CsTl4Br5 (P4/m) by PBE -> V/N 35.4 Å³ per atom
Co4Ni5Se8 (F-43m, #216) by PBE -> V/N 16.9 Å³ per atom
ZnCu2Mn (F-43m, #216) by r²SCAN -> V/N 12.7 Å³ per atom
MgCe2Ge2 (P4/mbm, #127) by r²SCAN -> V/N 24.9 Å³ per atom; vs measured: volume = 24.92 Å³/atom (diffraction)
NaMnSb (P4/nmm) by r²SCAN+rVV10 -> V/N 24.2 Å³ per atom
Ta2UC2 (P-3m1, #164) by r²SCAN -> V/N 14.2 Å³ per atom
β-NiB4O7 by r²SCAN -> V/N 7.4 Å³ per atom
ScSrLiTe3 (Cmcm, #63) by r²SCAN+rVV10 -> V/N 28.3 Å³ per atom
CuKRbBr4 (P21, #4) by r²SCAN+rVV10 -> V/N 32.4 Å³ per atom
CuSr2O2Cl2 (I4/mmm, #139) by r²SCAN+rVV10 -> V/N 17.3 Å³ per atom; vs measured: volume = 17.63 Å³/atom (diffraction)
EuSO4 (I41/a, #88) by r²SCAN -> V/N 12.7 Å³ per atom
Re4WTa3 (Im-3m, #229) by PBE -> V/N 16.2 Å³ per atom
LuP3O9 (Cc, #9) by r²SCAN -> V/N 14.3 Å³ per atom; vs measured: LuP3O9 (R-3): volume = 14.67 Å³/atom (100 K, diffraction)
Ca2SiB2O7 (P21/c, #14) by r²SCAN -> V/N 10.2 Å³ per atom; vs measured: Ca2SiB2O7 (P-421m): volume = 10.19 Å³/atom (diffraction)
LiMnNiSi (F-43m) by PBE -> V/N 11.8 Å³ per atom
TlSbB2O6 (Cc) by r²SCAN -> V/N 12.8 Å³ per atom
Co4LuB (P6/mmm, #191) by PBE -> V/N 12.1 Å³ per atom
CsAlSeI2 (Immm) by PBE -> V/N 46.7 Å³ per atom
Tl2HgTiTe4 (I-42m) by r²SCAN+rVV10 -> V/N 31.7 Å³ per atom
BeP2O6 (C2/m, #12) by r²SCAN+rVV10 -> V/N 15.3 Å³ per atom; vs measured: BeP2O6 (P21/c): volume = 11.51 Å³/atom (diffraction)
Ni2Mo3O8 (P63mc) by r²SCAN+U -> V/N 10.9 Å³ per atom
ErSmLi2Te4 (R-3m, #166) by optB86b-vdW -> V/N 28.4 Å³ per atom
In2PtBa (Cmcm, #63) by r²SCAN -> V/N 27.1 Å³ per atom
NbKrBr5 (P-1, #2), spin polarization neglected by r²SCAN+rVV10 -> V/N 32.5 Å³ per atom